cubic Si in Ia-3
functional: r2SCAN
V/N: 18.3 Å3/atom
experiment: volume 18.26 Å³/atom (diffraction)

monoclinic In2O9RhVZn2 in Cm
functional: HSE06
V/N: 11.4 Å3/atom

rhombohedral O3RbTa in R-3
functional: HSE06
V/N: 16.5 Å3/atom
experiment: O3RbTa (C2/m): volume 16.53 Å³/atom (diffraction)

rhombohedral Cl6HfSn in R-3
functional: r²SCAN+rVV10
V/N: 26.7 Å3/atom

tetragonal CoNi2 in I4/mmm
functional: r2SCAN
V/N: 10.6 Å3/atom

OI-O2Ti in Pbca
functional: r2SCAN
V/N: 9.2 Å3/atom
experiment: volume 10.72 Å³/atom (diffraction)

Cu2GaAlO4 in P-3m1
functional: r2SCAN
V/N: 10.4 Å3/atom

MgGeAs2 in P-4m2
functional: r2SCAN
V/N: 24.6 Å3/atom

tetragonal GaO4Sb in I4_1md
functional: r2SCAN
V/N: 10.8 Å3/atom

double perovskite MgNd2O6Ti
functional: r²SCAN+rVV10
V/N: 11.8 Å3/atom

antiperovskite BInSc3 in Pm-3m, spin polarization neglected
functional: r2SCAN
V/N: 20.5 Å3/atom
experiment: BInSc3 (Pm-3m): volume 18.96 Å³/atom (diffraction)

Ca4SnTe5 in R-3m
functional: r²SCAN+rVV10
V/N: 32.1 Å3/atom

Sr3YO4 in Pm-3m
functional: r2SCAN
V/N: 16.1 Å3/atom

delafossite CuCoO2 in R-3m
functional: r²SCANh
V/N: 9.7 Å3/atom
experiment: volume 10.05 Å³/atom (diffraction)

monoclinic InSe3Si in C2/m
functional: r²SCAN+rVV10
V/N: 32.9 Å3/atom

W7N in C2/m
functional: r2SCAN
V/N: 14.5 Å3/atom

hexagonal C3Ta2W in P6_3/mmc
functional: r2SCAN
V/N: 10.8 Å3/atom

orthorhombic Be5CO5 in Imm2
functional: r2SCAN
V/N: 6.8 Å3/atom

trigonal PS2 in P-3m1
functional: rev-vdW-DF2
V/N: 18.1 Å3/atom

orthorhombic OsRuW in Ama2
functional: r2SCAN
V/N: 14.5 Å3/atom

hexagonal Nb4O8Tl3 in P-6m2
functional: r2SCAN
V/N: 14.9 Å3/atom

orthorhombic B2CoMn2 in Cmmm
functional: r2SCAN
V/N: 9.2 Å3/atom

orthorhombic AlB2GdO6 in Ibam
functional: r2SCAN
V/N: 11.1 Å3/atom

orthorhombic Ge9Rh2V2 in Imm2
functional: HSE06
V/N: 19.7 Å3/atom